Computed values

formula	space group	system	functional	result	lab value
monoclinic ordered La2Ru2Al0.5Ga0.5	C2, #5	-	r2SCAN meta-GGA	lattice constant a 10.16 Å; lattice constant b 5.932 Å; lattice constant c 7.880 Å; density 7.917 g/cm³; mean distance to the nearest neighbour 2.593 Å; β of the conventional cell 111.0 °	-
trigonal indium gallium antimonide In5GaSb6	P3m1, #156	at 6 GPa	r2SCAN meta-GGA	lattice constant a 4.410 Å; lattice constant c 21.92 Å; density 6.180 g/cm³; mean distance to the nearest neighbour 2.699 Å; shortest distance from Ga to its first shell of neighbours 2.594 Å; longest distance from Ga to its first shell of neighbours 2.653 Å	-
monoclinic iron hafnium silicide Fe2Hf3Si4	C2/m, #12	-	r2SCAN meta-GGA	lattice constant a 9.723 Å; lattice constant b 3.902 Å; lattice constant c 7.445 Å; density 9.425 g/cm³; mean distance to the nearest neighbour 2.394 Å; β of the conventional cell 108.7 °	-
tetragonal intermetallic FeRh3Al2	P4/mmm, #123	(001) plane strained biaxially by -1.6%	GGA-PBEsol	lattice constant a 2.907 Å; lattice constant c 9.143 Å; density 8.993 g/cm³; mean distance to the nearest neighbour 2.545 Å; shortest distance from Al to its first shell of neighbours 2.530 Å; longest distance from Al to its first shell of neighbours 2.564 Å	-
trigonal barium manganese iron oxide Ba3Mn2FeO9	P3m1, #156	(0001) plane strained biaxially by -0.75%	r2SCAN meta-GGA	lattice constant a 5.522 Å; lattice constant c 6.850 Å; density 6.626 g/cm³; mean distance to the nearest neighbour 2.056 Å; shortest distance from Fe to its first shell of neighbours 1.904 Å; longest distance from Fe to its first shell of neighbours 2.089 Å	-
rhombohedral nickel lead hydride NiPbH6	R-3m, #166	-	r2SCAN meta-GGA	lattice constant a 4.617 Å; lattice constant c 11.86 Å; density 6.188 g/cm³; mean distance to the nearest neighbour 1.626 Å	-
hexagonal manganese zinc carbide Mn3ZnC2	P6_3/mmc, #194	nonmagnetic calculation	GGA-PBEsol	lattice constant a 2.867 Å; lattice constant c 16.36 Å; density 7.252 g/cm³; mean distance to the nearest neighbour 2.018 Å	-
tetragonal ordered Sn0.2Si0.8	I-4m2, #119	-	r2SCAN meta-GGA	lattice constant a 3.996 Å; lattice constant c 28.44 Å; density 3.380 g/cm³; mean distance to the nearest neighbour 2.420 Å; shortest distance from Sn to its first shell of neighbours 2.554 Å; longest distance from Sn to its first shell of neighbours 2.554 Å	-
trigonal ScGe2BiTe5	P3m1, #156	(0001) plane strained biaxially by -2%	r²SCAN+rVV10	lattice constant a 4.146 Å; lattice constant c 17.49 Å; density 6.615 g/cm³; mean distance to the nearest neighbour 2.920 Å; shortest distance from Bi to its first shell of neighbours 2.995 Å; longest distance from Bi to its first shell of neighbours 3.320 Å	-
Ni3Ag5	Cmmm	no spin	GGA-PBEsol	lattice constant a 7.708 Å; lattice constant b 7.795 Å; lattice constant c 3.795 Å; density 10.42 g/cm³; mean distance to the nearest neighbour 2.666 Å	-
tetragonal barium cerium cobalt oxide BaCeCo2O6	P4/mmm, #123	at 6 GPa	GGA-PBEsol	lattice constant a 3.741 Å; lattice constant c 7.532 Å; density 7.740 g/cm³; mean distance to the nearest neighbour 2.021 Å; shortest distance from O to its first shell of neighbours 1.881 Å; longest distance from O to its first shell of neighbours 1.886 Å	-
monoclinic Bi2Sr2O2Se3	C2/m, #12	(001) plane strained biaxially by +1.5%	HSE06 hybrid DFT	lattice constant a 13.80 Å; lattice constant b 4.155 Å; lattice constant c 9.607 Å; density 6.280 g/cm³; mean distance to the nearest neighbour 2.454 Å; shortest distance from Sr to its first shell of neighbours 2.485 Å	-
tetragonal intermetallic FeAlSn	I4mm, #107	(001) plane strained biaxially by +2.25%	GGA-PBEsol	lattice constant a 3.350 Å; lattice constant c 8.292 Å; density 7.191 g/cm³; mean distance to the nearest neighbour 2.629 Å; shortest distance from Fe to its first shell of neighbours 2.661 Å; longest distance from Fe to its first shell of neighbours 3.350 Å	-
orthorhombic lead silicide PbSi5	Fmm2, #42	under uniaxial strain of -1% in the [100] direction	r2SCAN meta-GGA	lattice constant a 3.938 Å; lattice constant b 9.647 Å; lattice constant c 30.34 Å; density 4.006 g/cm³; mean distance to the nearest neighbour 2.402 Å; shortest distance from Si to its first shell of neighbours 2.350 Å	-
rhombohedral MoWSi3C5	R3m, #160	-	r2SCAN meta-GGA	lattice constant a 3.098 Å; lattice constant c 41.05 Å; density 6.191 g/cm³; mean distance to the nearest neighbour 1.919 Å; shortest distance from Mo to its first shell of neighbours 2.015 Å; longest distance from Mo to its first shell of neighbours 2.118 Å	-
monoclinic Ge6SSe2Te3	C2/m, #12	at 1.5 GPa	r2SCAN meta-GGA	lattice constant a 20.96 Å; lattice constant b 4.048 Å; lattice constant c 6.973 Å; density 5.997 g/cm³; mean distance to the nearest neighbour 2.802 Å; shortest distance from Se to its first shell of neighbours 2.787 Å	-
Ti3NiS6	R-3	+0.8% biaxial strain in the (0001) plane	r2SCAN meta-GGA	lattice constant a 5.930 Å; lattice constant c 16.86 Å; density 3.829 g/cm³; mean distance to the nearest neighbour 2.395 Å; shortest distance from S to its first shell of neighbours 2.383 Å; longest distance from S to its first shell of neighbours 2.461 Å	unstrained Ti3NiS6 (R-3): a = 5.88, c = 16.98 Å (diffraction)
SrCd2F6	C2/m	-	HSE06 hybrid DFT	lattice constant a 11.57 Å; lattice constant b 4.209 Å; lattice constant c 7.630 Å; density 4.467 g/cm³; mean distance to the nearest neighbour 2.230 Å; β of the conventional cell 121.4 °	-
tetragonal intermetallic NbAl2Co	I4/mmm, #139	alternating spin-up and spin-down (001) planes	GGA-PBEsol	lattice constant a 3.800 Å; lattice constant c 7.931 Å; density 5.969 g/cm³; mean distance to the nearest neighbour 2.687 Å	-
cubic lead aluminum niobium oxide Pb2AlNbO6	Fm-3m, #225	-	r2SCAN meta-GGA	lattice constant a 7.846 Å; density 8.669 g/cm³; mean distance to the nearest neighbour 2.104 Å	-
rhombohedral Bi2Sr3S4Te2	R-3m, #166	-	r²SCAN+D3(BJ)	lattice constant a 4.258 Å; lattice constant c 61.83 Å; density 5.463 g/cm³; mean distance to the nearest neighbour 3.006 Å	-
Mg3MoN3	Cmcm	-	r2SCAN meta-GGA	lattice constant a 8.396 Å; lattice constant b 8.685 Å; lattice constant c 4.415 Å; density 4.351 g/cm³; mean distance to the nearest neighbour 2.025 Å; shortest distance from Mg to its first shell of neighbours 2.118 Å	-
rhombohedral Ta2BSe2	R-3m, #166	-	r²SCAN+D3(BJ)	lattice constant a 3.371 Å; lattice constant c 26.97 Å; density 9.957 g/cm³; mean distance to the nearest neighbour 2.419 Å	-
BeCuGaSe3	Cc	-	HSE06 hybrid DFT	lattice constant a 6.682 Å; lattice constant b 11.58 Å; lattice constant c 6.679 Å; density 5.168 g/cm³; mean distance to the nearest neighbour 2.283 Å; β of the conventional cell 109.4 °	-
hexagonal tantalum tungsten molybdenum selenide TaWMo2Se8	P-6m2, #187	(0001) plane strained biaxially by +1.5%	r²SCAN+rVV10	lattice constant a 3.397 Å; lattice constant c 25.96 Å; density 7.605 g/cm³; mean distance to the nearest neighbour 2.559 Å; shortest distance from Mo to its first shell of neighbours 2.550 Å; longest distance from Mo to its first shell of neighbours 2.551 Å	-
beta-tetrathiafulvalene (C6H4S4)	-	at 4.5 GPa	HSE06+D3	lattice constant a 7.191 Å; lattice constant b 8.043 Å; lattice constant c 11.97 Å; density 2.056 g/cm³; mean distance to the nearest neighbour 1.299 Å; shortest distance from S to its first shell of neighbours 1.717 Å	C6H4S4 (P-1): a = 8.31, b = 12.78, c = 7.958 Å (100 K, X-ray diffraction, on the paper's own axes)
monoclinic Sn3Pb3S4Se2	C2/m, #12	-	GGA-PBEsol	lattice constant a 18.17 Å; lattice constant b 4.162 Å; lattice constant c 8.333 Å; density 6.846 g/cm³; mean distance to the nearest neighbour 2.902 Å; β of the conventional cell 103.4 °	-
MoPt	Pmma	-	r2SCAN meta-GGA	lattice constant a 4.481 Å; lattice constant b 2.732 Å; lattice constant c 4.956 Å; density 15.93 g/cm³; mean distance to the nearest neighbour 2.732 Å	a = 4.475, b = 2.729, c = 4.914 Å (on the paper's own axes); MoPt (phase not stated): density 15.7 g/cm³ (approximate)
ZrIr2SiGe	I4mm	-3% uniaxial strain along [001]	r2SCAN meta-GGA	lattice constant a 4.041 Å; lattice constant c 29.17 Å; density 12.06 g/cm³; mean distance to the nearest neighbour 2.475 Å; shortest distance from Ir to its first shell of neighbours 2.359 Å; longest distance from Ir to its first shell of neighbours 2.438 Å	-
A15 IrNb3	-	(111) plane strained biaxially by -1.2%	r2SCAN meta-GGA	lattice constant a 5.127 Å; density 11.61 g/cm³; mean distance to the nearest neighbour 2.634 Å; shortest distance from Nb to its first shell of neighbours 2.564 Å; longest distance from Nb to its first shell of neighbours 3.181 Å; strain normal to the (111) plane 1.242 %	unstrained IrNb3 (A15, Pm-3n): a = 5.139 Å; unstrained IrNb3 (Pm-3n): density 11.52 g/cm³
orthorhombic carbon ditelluride (CTe2)	Cmce, #64	at 0.5 GPa	r²SCAN+D3(BJ)	lattice constant a 6.800 Å; lattice constant b 6.202 Å; lattice constant c 9.169 Å; density 4.590 g/cm³; mean distance to the nearest neighbour 1.907 Å	-
TaTiCo3Cu	R3m	-	r2SCAN meta-GGA	lattice constant a 4.762 Å; lattice constant c 11.33 Å; density 10.50 g/cm³; mean distance to the nearest neighbour 2.462 Å; shortest distance from Co to its first shell of neighbours 2.332 Å; longest distance from Co to its first shell of neighbours 2.386 Å	-